Formula  Space group  Case  Method  Remark  Result  expt.
NaFeS$_3$  R$\bar{3}$, no. 148  +1% isotropic strain within the (0001) plane  PET-MAD-S 1.6 (machine-learned potential)  doubtful: it relaxed to a cell whose proportions differ from the given one's by over 8%; without LO-TO splitting  ω$_{max}$(Γ) 393 cm-1  -
ordered Cs$_{0.5}$K$_{0.5}$Br  R$\bar{3}$m, no. 166  -  TASK  -  average electron effective mass 0.44 m0  -
BaLaZn$_3$In  P3m1, no. 156  -  LDA (VWN)  -  density of electronic states g(E) within roughly 0.2 eV on either side of the Fermi level 0.805 states/eV per atom  -
Co$_2$AlSi$_2$  P$\bar{3}$m1, no. 164  +3% isotropic strain within the (0001) plane  DFT-PBEsol  without LO-TO splitting  ω$_{max}$(Γ) 449 cm-1  -
Ti$_6$Nb$_2$VZn$_3$  Cmmm, no. 65  +2.4% isotropic strain within the (001) plane  DFT (r2SCAN)  -  density of electronic states g(E) within roughly 0.4 eV on either side of the Fermi level 1.276 states/eV per atom; strain-induced change in total energy 7.955 meV per atom; average in-plane normal stress (+ tensile, − compressive) 3.135 GPa  -
Hf$_5$FeS$_6$  P$\bar{3}$1m, no. 162  -  AM05+SOC  not the ground state  magnetization M 0.30 Bohr magnetons per atom  -
BeCu$_2$BrCl$_3$  Cm, no. 8  -  DFT (r2SCAN)  -  average electron effective mass 0.35 m0  -
Pd7Fe  Fm-3m  -  hybrid DFT (HSE06)  -  lowest optical phonon frequency at Γ (imaginary shown as negative) 61.40 cm-1  -
InAl$_3$As$_3$Bi  P3m1, no. 156  -  B3LYP  -  calculated band gap 0.79 eV  -
Pt$_5$Ga  P$\bar{1}$, no. 2  -  hybrid DFT (HSE06)  -  calculated band gap 0.00 eV  -
H  Pa$\bar{3}$, no. 205  under 2 GPa  PET-OMAD-S+D3(BJ) (machine-learned potential)  -  volume 6.7 Å3/atom  -
cubic perovskite SrFeO3  Pm-3m  -1.5% biaxial strain in the (110) plane  DFT (r2SCAN)  -  magnetization M 0.76 Bohr magnetons per atom  unstrained SrFeO3 (Pm-3m): saturation moment per atom 0.7 μB (in a saturating field, 4 K, pulsed-field magnetization along [111])
VSb$_2$  I4/mcm, no. 140  (110) in-plane biaxial strain of -3%, no out-of-plane cell relaxation  hybrid DFT (HSE06)  -  calculated band gap 0.00 eV  -
Ba$_2$SrRuS$_6$  R$\bar{3}$, no. 148  -  AM05  not the ground state; doubtful: it includes the strain energy of another functional's geometry  formation energy -1.05 eV atom⁻¹  -
KNiF$_2$Cl$_2$  P4/mmm, no. 123  cell parameters taken from KTiF$_2$Cl$_2$  PBEsol+DMFT  -  largest screened d-shell local moment in the paramagnetic phase 1.098 μB; max. d-shell μ$_{inst}$ 1.468 μB; mass enhancement m*/m 1.782  -
P  Amm2, no. 38  -  r2SCAN+D3(BJ)  -  first-shell P bond distance (max.) 2.332 angstrom  -